According to r²SCAN+rVV10, In3SbAs2 (Cmc21) has a G of 26 GPa and an E-modulus of 67 GPa. At the HSE06 level, Ag2S (P212121) shows a cell volume per atom of 18.5 A^3/atom. Measurements on Ag2S (P21/c) find a volume of 18.90 Å³/atom (diffraction). At the r2SCAN level, a Heusler LuCo2Sn(110) slab (remark: on (110), with the saddle 0.19 eV below the gas) shows an energy barrier for dissociating gaseous NH3 on the surface (r²SCAN) of 0.00 eV. According to a search for hops corrected in HSE06 (with a learned potential, which alone relaxed some or all structures), monoclinic lutetium pyrogermanate (Lu2Ge2O7) (C2/m) has an energy barrier for interstitial hydrogen migration in three dimensions with the HSE06 hybrid functional of 0.70 eV. According to r2SCAN, hexagonal Ba7 O21 Ta6 (P63mc) has a net spin moment of 0.00 μB/atom. At the HSE06 level, trigonal Ge1 H2 Si4 (P3m1) shows a calculated smallest direct band-gap energy E_g,dir of 1.41 eV and a calculated E_gap with SO coupling of 0.95 eV. According to r2SCAN, orthorhombic Co1 Te4 W1 (Pmn21) has a D_calc of 8.04 g/cm3, a signed distance to the hull of all other phases (positive above) of 124 meV per atom, a cohesion energy of 3.65 eV/atom and an electronic DOS g(E_F) of 0.40 per eV per atom. According to r2SCAN, orthorhombic As9 Ga7 Zn2 (Imm2) has a G of 31 GPa and an E-modulus of 81 GPa. At the r2SCAN level, the (211) surface of CaTbFeCoSi4 (P21/m) shows an E_vac − E_F of 3.97 eV. According to r2SCAN, a perovskite CaMoO3(101) slab has a surface energy per unit area of 1.35 J m-2. According to r2SCAN, rhombohedral O12 Sc2 Sr3 Te2 (R-3) has a net spin moment of 0.00 μB/atom. According to PBEsol, hexagonal Nb2 Si1 (P6222) has a cell volume per atom of 16.0 A^3/atom.